Task: estimate the r2SCAN+rVV10 result for CsSbBr6 [C2/m].
Answer: mean atomic volume 37.1 Å³/atom

Task: estimate the r²SCAN result for Sr2Ca2Mg3 [Cmmm].
Answer: mean atomic volume 36.9 Å³/atom

Task: estimate the r²SCAN result for V5Pt [C2/m].
Answer: mean atomic volume 13.4 Å³/atom

Task: estimate the r2SCAN+rVV10 result for Ba3NiAu [C2/m].
Answer: mean atomic volume 39.3 Å³/atom

Q: What does r²SCAN give for Ti6Ru5Ga [Immm]?
A: The mean atomic volume is 14.6 Å³/atom.

Task: estimate the r²SCAN result for Li3CuF7 [Cm].
Answer: mean atomic volume 10.9 Å³/atom

Q: What does r²SCAN give for CrPd5Te [P4/mmm]?
A: The mean atomic volume is 16.9 Å³/atom.

Q: What does r²SCAN give for Y6AuZn5 [Cmmm]?
A: The mean atomic volume is 22.7 Å³/atom.

Task: estimate the r2SCAN+rVV10 result for Li3PaTe4 [P2/c].
Answer: mean atomic volume 27.3 Å³/atom

Q: What does r²SCAN give for CoRh2Al8 [Immm]?
A: The mean atomic volume is 14.4 Å³/atom.

Q: What does r2SCAN+rVV10 give for CuInSiTe4 [I-4]?
A: The mean atomic volume is 30.9 Å³/atom.

Task: estimate the r2SCAN+rVV10 result for C14H11ClN4O2S [P-1].
Answer: mean atomic volume 10.3 Å³/atom

Q: What does r2SCAN+U give for ferrous fluoride (FeF2) [Pbcn]?
A: The mean atomic volume is 12.2 Å³/atom.
As measured, FeF2 (P42/mnm) has a volume of 12.16 Å³/atom (diffraction).

Q: What does r2SCAN+rVV10 give for CaHgGa2Br8 [R-3]?
A: The mean atomic volume is 31.6 Å³/atom.

Q: What does r²SCAN give for Ag(BF4)3 [R3c]?
A: The mean atomic volume is 13.2 Å³/atom.

Q: What does r2SCAN+U+rVV10 give for KCoMoCl6 [C2]?
A: The mean atomic volume is 26.5 Å³/atom.

Q: What does r²SCAN give for Y4Ga2O9 [P2_1/c]?
A: The mean atomic volume is 14.0 Å³/atom.

Q: What does r2SCAN+rVV10 give for CaHg2Cl6 [P-1]?
A: The mean atomic volume is 27.2 Å³/atom.

Task: estimate the r²SCAN result for La3Sc5 [Cmmm].
Answer: mean atomic volume 29.0 Å³/atom

Task: estimate the r²SCAN result for Y2Cu2Te [P-6m2].
Answer: mean atomic volume 23.2 Å³/atom

Q: What does r2SCAN+rVV10 give for RbAs4O6F [P6/mmm]?
A: The mean atomic volume is 17.5 Å³/atom.

Q: What does r²SCAN give for ScZr2Ru4Ga [R-3m]?
A: The mean atomic volume is 16.0 Å³/atom.

Task: estimate the r²SCAN result for SrAl2P2 [P63/mmc].
Answer: mean atomic volume 22.8 Å³/atom

Q: What does r²SCAN give for Ta6NiAl2 [P-62m]?
A: The mean atomic volume is 16.7 Å³/atom.

Q: What does r²SCAN give for Y4PtInGe4 [C2/m]?
A: The mean atomic volume is 21.8 Å³/atom.

Q: What does r²SCAN give for Ti2Co2Ir2ZnAl [P-4m2]?
A: The mean atomic volume is 13.4 Å³/atom.

Task: estimate the r2SCAN+rVV10 result for Tl3CeSm2S6 [C2/m].
Answer: mean atomic volume 27.3 Å³/atom

Task: estimate the r²SCAN result for Ca2ZnP [Amm2].
Answer: mean atomic volume 23.4 Å³/atom

Q: What does r2SCAN+rVV10 give for Rb3K4LiI8 [R-3m]?
A: The mean atomic volume is 43.3 Å³/atom.

Q: What does r²SCAN give for SrAgGa3 [Cmcm]?
A: The mean atomic volume is 21.3 Å³/atom.

Q: What does r2SCAN+rVV10 give for K2AcScTe4 [P2/m]?
A: The mean atomic volume is 36.6 Å³/atom.

Q: What does r²SCAN give for Zr2Mn2C3 [C2/m]?
A: The mean atomic volume is 12.3 Å³/atom.